Calculated properties

At the GGA-PBE level, MoW7 (space group P-4m2, #115) (+1.6% [001] uniaxial strain) shows a cell parameter a of 5.069 Å, a c lattice constant of 5.146 Å, a D_calc of 17.37 g cm⁻³, a mean nearest-neighbour distance of 2.619 Å, a shortest center-to-vertex distance in the W coordination polyhedron of 2.534 Å and a maximum first-shell W–neighbour separation r_max of 3.143 Å.
At the HSE06@PBE level, Hf2SrBaO6 (space group P4/mmm, #123) shows a computed band gap E_g of 5.44 eV.
At the MACE-MPA-0 (machine-learned potential) level, Sn2In3Pt3 (space group Pmm2, #25) ((100)-plane biaxial strain: -1%) shows an atomic volume of 22.8 Å^3/atom.
At the GGA-PBEsol level, rock-salt vanadium monoxide (remark: not the ground state; doubtful) shows an atomic volume of 8.8 Å^3/atom. Experiment gives VO (Fm-3m) a volume of 8.57 Å³/atom (diffraction).
According to LDA, MoSnS4 (space group P-6m2, #187) (remark: doubtful: the gap is so narrow that the bands may be crossed or inverted) has a computed band gap E_g of 0.03 eV.
According to PET-OMAD-S (machine-learned potential), TiGe (space group F-43m, #216) has an atomic volume of 24.0 Å^3/atom.
According to GGA-PBEsol, ScMg3 (space group Pm-3m, #221) has an atomic volume of 22.5 Å^3/atom.
At the r²SCAN+rVV10 level, WGaIn7Se7 (space group P3m1, #156) shows a D_calc of 6.068 g cm⁻³, a mean nearest-neighbour distance of 2.601 Å, a cell parameter a of 3.800 Å, a c lattice constant of 35.23 Å and an average nearest-neighbor distance at the 3-coordinate W site of 2.549 Å.
According to GGA-PBE, TiGa3In2Sb6 (space group Pmm2, #25) has a net magnetic moment μ of 0.08 Bohr magnetons per atom.
At the CHGNet 0.3.0 (machine-learned potential) level, PtNiSi2 (space group Pmc21) (+1.2% uniaxial strain along [010]) shows an energy relative to the unstrained structure of 0.229 meV per atom and a σ (uniaxial, tension positive) of 0.530 GPa.
At the Stillinger-Weber (force field) level, ZnCd3Te4 (space group P3m1, #156) shows a lowest zone-center optical phonon frequency (negative if imaginary) of 34.41 cm⁻¹.
At the GGA-PBE level, Co2SSe (space group P-4m2, #115) shows an atomic volume of 16.5 Å^3/atom.